Simulation summary

When BP (F-43m) is measured, the highest zone-centre phonon is 794 cm⁻¹ (zinc blende, 300 K, Raman scattering). Within r2SCAN+D4, zinc-blende BP [F-43m] (remark: without LO-TO splitting) is found to have a highest-frequency Γ mode without LO–TO splitting of 828 cm^-1. Within vdW-DF-cx, Tl2Cd2(SO4)3 [P213] is found to have a computed electronic band gap of 4.42 eV. In experiments on Ga2Y (P6/mmm), the formation enthalpy is -204 kJ/mol (give or take 0.024, by direct synthesis calorimetry). Ga$_2$Y [P6/mmm] was studied in r²SCAN, where its ΔE$_f$ equals -0.77 eV per atom. Within revPBE+D3, A15 IrNb$_3$ is found to have a ΔE$_f$ of -0.43 eV per atom. Measurements on EuF3 (Pnma) find a formation enthalpy of -1638 kJ/mol. EuF3 [Pnma] was studied in vdW-DF2, where its ΔE$_f$ equals -3.96 eV per atom. In experiments on LiPd2Ge (Fm-3m), the Debye temperature is 244 K (from the heat capacity's T³ term, on a polycrystal). Heusler LiPd2Ge [Fm-3m] was studied in revPBE+D3, where its longitudinal sound velocity equals 4.72 km s⁻¹, its shear wave velocity equals 2.12 km s⁻¹ and its θ$_{Debye}$ equals 285 K. Measurements on Zr2InC (P63/mmc) find a bulk modulus of 127 GPa (211 MAX phase, hexagonal, powder, high-pressure XRD in DAC). Zr2InC MAX phase [P63/mmc] was studied in r2SCAN0, where its K$_0$ equals 135 GPa. Within vdW-DF3-opt2, Nb$_2$Cs$_3$AsSe$_{11}$ [Cc] is found to have a lattice parameter along the a axis of 15.143 Å, a b-axis length of 13.711 Å, a lattice constant c of 10.143 Å and a lattice parameter β of 98.05 deg. Measurements on Ti2GeC (P63/mmc) find a Debye temperature of 625 K (211 MAX phase, calorimetric). Within BEEF-vdW, Ti$_2$GeC MAX phase [P6$_3$/mmc] is found to have a longitudinal sound velocity of 7.29 km s⁻¹, a shear wave velocity of 4.38 km s⁻¹ and a θ$_{Debye}$ of 606 K. Within r2SCAN0, rhombohedral antimony telluride is found to have an elastic modulus C$_{33}$ of 17.7 GPa, an elastic modulus C$_{44}$ of 6.5 GPa and an elastic modulus C$_{66}$ of 26.7 GPa. As measured, Au2Y (I4/mmm) has a = 3.691, c = 8.959 Å (MoSi2 type). Within vdW-DF2, Au$_2$Y [I4/mmm] is found to have a lattice parameter along the a axis of 3.885 Å and a lattice constant c of 9.332 Å. Within LAK, cubic boron antimonide is found to have a lattice parameter along the a axis of 5.326 Å. Within r2SCAN+rVV10, lorándite TlAsS$_2$ is found to have a lattice parameter along the a axis of 6.097 Å, a b-axis length of 11.360 Å, a lattice constant c of 12.300 Å and a lattice parameter β of 104.65 deg. penroseite (nickel diselenide) was studied in AM05, where its total magnetic moment per atom equals 0.00 μ_B/atom. In the lab, LiI (Fm-3m) shows a refractive index of 1.96 (at 470 nm, Eu-activated). lithium iodide (LiI) [Fm$\bar{3}$m] was studied in r²SCAN (remark: of the electrons alone, at long wavelengths), where its RI equals 1.95 and its optical anisotropy Δn equals 0.000. In the lab, AuY (Pm-3m) shows a volume of 22.54 Å³/atom (diffraction). CsCl-type AuY was studied in revPBE, where its average volume per atom equals 23.9 Å^3/atom. In the lab, SrSeO4 (P21/c) shows b = 7.34 Å (single crystal, single-crystal X-ray diffraction, on the paper's own axes). strontium selenate (SrSeO$_4$) [P2$_1$/c] was studied in BLYP, where its lattice parameter along the a axis equals 7.067 Å, its b-axis length equals 7.551 Å, its lattice constant c equals 8.851 Å and its lattice parameter β equals 126.58 deg. In experiments on KN3 (I4/mcm), the static permittivity is 6.9. tetragonal potassium azide was studied in BLYP, where its static dielectric constant ε$_0$ equals 6.8. When CaBr2 (Pnnm) is measured, the volume is 32.74 Å³/atom (diffraction). CaCl2-type calcium bromide was studied in optB86b-vdW, where its average volume per atom equals 32.1 Å^3/atom. molybdenum sesquisulfide (Mo$_2$S$_3$) [P2$_1$/m] was studied in rev-vdW-DF2, where its lattice parameter along the a axis equals 6.108 Å, its b-axis length equals 3.189 Å, its lattice constant c equals 8.616 Å and its lattice parameter β equals 102.56 deg. Measurements on CaZnOS (P63mc) find a = 3.757 Å (hexagonal). calcium zinc oxysulfide (CaZnOS) [P6$_3$mc] was studied in r²SCAN, where its lattice parameter along the a axis equals 3.750 Å and its lattice constant c equals 11.333 Å. Experimentally, YbTe (Fm-3m) has a zone-centre LO phonon of 145 cm⁻¹ (IR). NaCl-type ytterbium telluride was studied in GGA-PBEsol (remark: the same as its TO mode, since it is a metal in this method), where its Γ-point LO phonon wavenumber equals 125 cm^-1. As measured, BiPdLa (F-43m) has a = 6.82 Å. BiPdLa [F$\bar{4}$3m] was studied in r2SCAN+D4, where its lattice parameter along the a axis equals 6.903 Å. monoclinic magnesium tungstate was studied in RPBE, where its highest Γ-point phonon frequency including LO-TO splitting equals 871 cm^-1.